Computed values

Calculations on ordered Sn0.5Si0.5O2 [C2221] with PBEsol yield an energy of formation of -2.1 eV/atom.
With TPSS, we obtain for antimony selenoiodide [Pnma] (remark: doubtful: it includes the strain energy of another functional's geometry) an energy of formation of -0.4 eV/atom. In experiments on it, the formation enthalpy is -77.31 kJ/mol (powder, 298 K, electromotive force).
Calculations on InAl3 [P63/mmc] with PBE yield an energy of formation of 0.2 eV/atom.
Calculations on Mg6S5Se [P31m] with PET-MAD-S 1.6 (machine-learned potential) yield an energy of formation of -1.6 eV/atom.
Calculations on a sheet of ZnGe2SiTe2 [R3m] (1 layer) with PBE+D3(BJ) yield an energy of formation of 0.1 eV/atom.
Calculations on Cu2GaSr [R-3m] with PBEsol yield an energy of formation of -0.2 eV/atom.
With PBEsol, we obtain for Ti3IrSi4 [Pm] (remark: doubtful: it includes the strain energy of another functional's geometry) an energy of formation of -0.7 eV/atom.
With PBE, we obtain for PtCoAl [I4mm] (remark: doubtful: it includes the strain energy of another functional's geometry) an energy of formation of -0.4 eV/atom.
Calculations on InSbTe3 [R3m] with PBEsol+D3(BJ) (remark: doubtful: it includes the strain energy of another functional's geometry) yield an energy of formation of -0.2 eV/atom.
With PBEsol, we obtain for Ba2O9SrTi3 [P3m1] an energy of formation of -3.2 eV/atom.
Calculations on delta-Ni3Ta with LDA (remark: doubtful: it includes the strain energy of another functional's geometry) yield an energy of formation of -0.4 eV/atom.
With PET-MAD-S 1.6+D3(BJ) (machine-learned potential), we obtain for β-tin(IV) nitride [P63/m] an energy of formation of 0.2 eV/atom.
Calculations on HfN3Ti2 [Immm] with r2SCAN (remark: doubtful: it includes the strain energy of another functional's geometry) yield an energy of formation of -2.0 eV/atom.
Calculations on Ba2O6PbZr [I4/m] with LDA (remark: doubtful: it includes the strain energy of another functional's geometry) yield an energy of formation of -2.8 eV/atom.
Calculations on Pt3NiSi4 [P21/m] with PBEsol yield an energy of formation of -0.7 eV/atom.
Calculations on AlAs6Ga4In [P3m1] with LDA (remark: doubtful: it includes the strain energy of another functional's geometry) yield an energy of formation of -0.3 eV/atom.